Computed values

With LDA, we obtain for the (101̄1) face of rhombohedral Mg (elemental magnesium) [R3̄m] (11.0 Å thick film) a work function of 3.27 eV. In experiments on Mg (phase not stated), the work function is 3.66 eV (relatively uncertain value, photoemission).

With LDA, we obtain for Pb(Sb) in a sheet of BiSbTe₃ (in-plane strain ε_xx = ε_yy = +3%, 14.3% Pb) a work function of 5.42 eV.

Calculations on an atomically thin sheet of 6R-tantalum disulphide (3-layer stack) with rev-vdW-DF2 yield a work function of 6.12 eV. Experiment gives TaS2 (P63/mmc) a work function of 5.6 eV.

Calculations on the (101̄0) face of hexagonal K₃P (tripotassium phosphide) [P6₃/mmc] (9.9 Å thick film) with PBEsol yield a work function of 1.95 eV.

Calculations on a (110)-oriented film of NbO (niobium(II) oxide) (ca. 8 Å thick, outermost niobium exchanged for ruthenium) with r2SCAN yield a work function of 4.89 eV.

With LDA, we obtain for fcc lanthanum metal (001) (15.4 Å thick film) a work function of 2.97 eV. Measurements on La (P63/mmc) find a work function of 3.4 eV (polycrystal, preferred literature value).

Calculations on anti-NiAs-type niobium(III) nitride (101̄0) (10.2 Å thick film) with rVV10 yield a work function of 4.06 eV. When NbN (phase not stated) is measured, the work function is 3.92 eV.

Calculations on tetragonal ZrGa₃ (100) [I4/mmm] (3.9 Å thick film) with r2SCAN yield a work function of 3.96 eV.

With PBEsol, we obtain for orthorhombic SrNiO₂ (001) [Cmcm] (3.7 Å thick film) a work function of 3.31 eV.

With PBE, we obtain for C14 TaCo₂ (101̄0) [P6₃/mmc] (4.1 Å thick film) a work function of 4.12 eV.

Calculations on the (11-20) surface of TaSiC2 [R3m] (4.8 Å film) with PBE yield a work function of 4.24 eV.

With PBE, we obtain for the (10-10) surface of TiPdGe [P-62m] (18.9 Å film) a work function of 4.29 eV.

With PBEsol, we obtain for the (100) surface of ZrTiSi2 [Pmn21] (5.6 Å film) a work function of 3.94 eV.

With PBEsol, we obtain for an atomically thin sheet of Hf₂Sn₂Se₃STe₄ a work function of 5.57 eV.

Calculations on trigonal HfMoC (112̄0) [P3m1] (6.3 Å thick film) with RPBE yield a work function of 3.23 eV.

Calculations on rhombohedral Ti₄CN₃ (112̄0) [R3̄m] (7.5 Å thick film) with PBEsol yield a work function of 3.39 eV.

With PBE, we obtain for hexagonal CoFe (112̄0) [P6̄m2] (8.6 Å thick film) (remark: doubtful) a work function of 4.47 eV.

Calculations on orthorhombic VCoSi (010) [Pnma] (3.6 Å thick film) with PBE yield a work function of 4.61 eV.

With LDA, we obtain for the (010) surface of α-TiO [C2/m] (6.1 Å film) a work function of 3.10 eV. As measured, TiO (phase not stated) has a work function of 4.7 eV (photoemission spectroscopy).

Calculations on rhombohedral Mo₃CP₂ (101̄0) [R32] (4.7 Å thick film) with r2SCAN yield a work function of 4.32 eV.

With PBE, we obtain for hexagonal LiCu₂Sn (101̄0) [P6₃/mmc] (10.9 Å thick film) a work function of 4.34 eV.

With optB86b-vdW, we obtain for Heusler LiAg₂Sn (110) [Fm3̄m] (9.3 Å thick film) a work function of 4.27 eV.

Calculations on rock-salt lutetium monosulfide (001) (15.9 Å thick film) with PBE yield a work function of 2.46 eV.

Calculations on a (001)-oriented film of Co₂CuAl (roughly 8 angstroms thick, using the ordered phase's crystallographic axes, outermost aluminum atoms replaced by indium) with r2SCAN (remark: doubtful) yield a work function of 4.34 eV.